Simulation summary

Compound	Space group	System	Method	Remark	Result	experimental value
orthorhombic ordered WS0.5Se1.5	Imm2, orthorhombic	neutral Se monovacancy (site 3 of 3), 24-atom cell	B1WC	-	calculated largest spacing between adjacent energy levels near the Fermi level 1.420 eV; calculated energy gap between occupied and unoccupied states 1.420 eV	-
monoclinic silver carbonate	-	-	r2SCAN+D3(BJ)-ATM	-	calculated largest spacing between adjacent energy levels near the Fermi level 0.824 eV; calculated energy gap between occupied and unoccupied states 0.824 eV	band gap = 2.5 eV (monoclinic)
rhombohedral Eu3B2O6	R-3c, rhombohedral	neutral B monovacancy, 44-atom cell	PBE0	-	calculated largest spacing between adjacent energy levels near the Fermi level 1.866 eV; net spin magnetisation per cell 81 μ_B; maximum local spin moment 6.798 μ_B	-
rhombohedral Ce2SeF4	R-3m, rhombohedral	-	PBEsol+SOC	doubtful: the moment doesn't fit the electron count, so bands are partly filled on this k-mesh	calculated largest spacing between adjacent energy levels near the Fermi level 1.823 eV; calculated energy gap between occupied and unoccupied states 0.000 eV	-
BaSiSe3	C2/m	-	DFT-r2SCAN	-	calculated largest spacing between adjacent energy levels near the Fermi level 2.568 eV; calculated energy gap between occupied and unoccupied states 2.568 eV	-
cubic lutetium pyrogermanate	-	substitutional Ga on the Ge site, 1 in 8	DFT-HSE06	-	calculated largest spacing between adjacent energy levels near the Fermi level 5.278 eV; calculated energy gap between occupied and unoccupied states 0.000 eV	-
polar orthorhombic zirconia	-	substitutional Pt on the Zr site, 1 in 16	DFT-PBEsol	-	calculated largest spacing between adjacent energy levels near the Fermi level 2.376 eV; calculated energy gap between occupied and unoccupied states 2.376 eV	ZrO2 (phase not stated): band gap = 5.8 eV (gate oxide)
monoclinic Sb4O5Cl2	P21/c, monoclinic	substitutional S on the Cl site, 1 in 8	DD-RSH-CAM	-	calculated largest spacing between adjacent energy levels near the Fermi level 2.173 eV; calculated energy gap between occupied and unoccupied states 2.101 eV; net spin magnetisation per cell 1 μ_B; maximum local spin moment 0.346 μ_B	Sb4O5Cl2 (P21/c): optical gap = 3.38 eV (from a Tauc plot that assumes a direct gap, at an unstated temperature, by diffuse reflectance, on a powder)
tetragonal ordered Hf0.25Zr0.5Ti0.25O2	P-42m, tetragonal	neutral Li interstitial, 24-atom cell	MGGAC	-	calculated largest spacing between adjacent energy levels near the Fermi level 3.396 eV; calculated energy gap between occupied and unoccupied states 0.000 eV	-
Al8N7P	Cm	neutral Al vacancy (site 2 of 8), 32-atom cell	DD-r2SCANH	doubtful	calculated largest spacing between adjacent energy levels near the Fermi level 1.121 eV; net spin magnetisation per cell 0.000 μ_B; maximum local spin moment 0.000 μ_B	-
wurtzite zinc telluride	-	substitutional Pt on the Zn site, 1 in 18	DFT (LDA)	doubtful: a missing or small moment may come from starting with too little spin, or none	calculated largest spacing between adjacent energy levels near the Fermi level 0.580 eV; calculated energy gap between occupied and unoccupied states 0.000 eV	ZnTe (P63mc): band gap = 2.3 eV (nanostructure, micro-photoluminescence of single nanowires at room temperature)
orthorhombic ordered Mg0.25Hg0.75Te	Pmn21, orthorhombic	neutral Mg monovacancy, 32-atom cell	DFT-r2SCAN	-	calculated largest spacing between adjacent energy levels near the Fermi level 0.501 eV; calculated energy gap between occupied and unoccupied states 0.000 eV	-